Calculated properties

Within DFT-r2SCAN, CSi5 (P-6m2) (+0.5% biaxial strain in the (0001) plane) is found to have an average volume per atom of 16.8 Å^3/atom.
Experiment gives CsI (Pm-3m) at ambient pressure a volume of 47.62 Å³/atom (diffraction). CsCl-type CsI (Pm-3m) (at 3 GPa) was studied in DFT (LDA), where its average volume per atom equals 38.3 Å^3/atom.
Within PET-OMat-S (machine-learned potential), WReO6 (P4/mmm) (at 4 GPa) is found to have an average volume per atom of 13.8 Å^3/atom.
Within WC, Ga6ZnSiN8 (Pm) is found to have an average volume per atom of 11.2 Å^3/atom.
Na2SbNbO6 (P4/mmm) was studied in MACE-MPA-0 (machine-learned potential), where its average volume per atom equals 12.6 Å^3/atom.
Ba2CeZrO6 (P4/mmm) was studied in DFT-PBEsol, where its average volume per atom equals 16.0 Å^3/atom.
NiSb3 (Im-3) was studied in DFT-r2SCAN, where its average volume per atom equals 24.2 Å^3/atom.
Within DFT-PBE, InGaY2N4 (P-42m) (-1.5% biaxial strain in the (100) plane) is found to have an average volume per atom of 15.9 Å^3/atom.
Ti5Hf3N8 (P4/mmm) was studied in SevenNet-l3i5 (machine-learned potential), where its average volume per atom equals 10.5 Å^3/atom.
BaSr2V2O6 (C2/m) was studied in PBE+U, where its average volume per atom equals 15.2 Å^3/atom.
Within GFN1-xTB (tight binding), GeSi4C5 (R3m) is found to have an average volume per atom of 11.5 Å^3/atom.
CuFeSr2O6 (Fm-3m) (uniaxial strain ∥ [111]: +1.2%) was studied in CHGNet 0.3.0 (machine-learned potential), where its average volume per atom equals 11.9 Å^3/atom.
Within Stillinger-Weber (force field), Zn3SSeTe (Cm) (uniaxial strain ∥ [010]: -1.6%) is found to have an average volume per atom of 23.6 Å^3/atom.
Within MACE-MPA-0 (machine-learned potential), AlGa2In3N6 (Cm) is found to have an average volume per atom of 13.6 Å^3/atom.
Within Stillinger-Weber (force field), Cd6S3Se2Te (P31m) is found to have an average volume per atom of 27.2 Å^3/atom.
Within PET-OMat-S (machine-learned potential), Pd5PtGe2Si (Pm) (uniaxial strain ∥ [100]: +2%) is found to have an average volume per atom of 15.2 Å^3/atom.
Within DFT-PBEsol, Mg2Pt (Fm-3m) is found to have an average volume per atom of 20.0 Å^3/atom.
Sn2Ge2SeTe3 (Cm) (uniaxial strain ∥ [001]: -3%) was studied in DFT-PBE, where its average volume per atom equals 29.1 Å^3/atom.
Within DFT (LDA), Al4TeSe2S (P3m1) is found to have an average volume per atom of 24.4 Å^3/atom.
Within PET-OMat-S (machine-learned potential), InCo2CuO4 (C2/m) ((001) biaxial strain, ε = +1%) is found to have an average volume per atom of 11.1 Å^3/atom.
Sn2ZrSiO8 (P3m1) was studied in DFT-PBEsol, where its average volume per atom equals 25.7 Å^3/atom.
AsGaSe2Te (R3m) was studied in PBE+D3(BJ), where its average volume per atom equals 23.3 Å^3/atom.
Within PET-OMAD-S (machine-learned potential), WSnO5 (I4mm) (at 6 GPa) is found to have an average volume per atom of 17.5 Å^3/atom.
In experiments on PdBi2 (I4/mmm), the volume is 24.46 Å³/atom (diffraction). PdBi2 (I4/mmm) was studied in optB88-vdW, where its average volume per atom equals 26.7 Å^3/atom.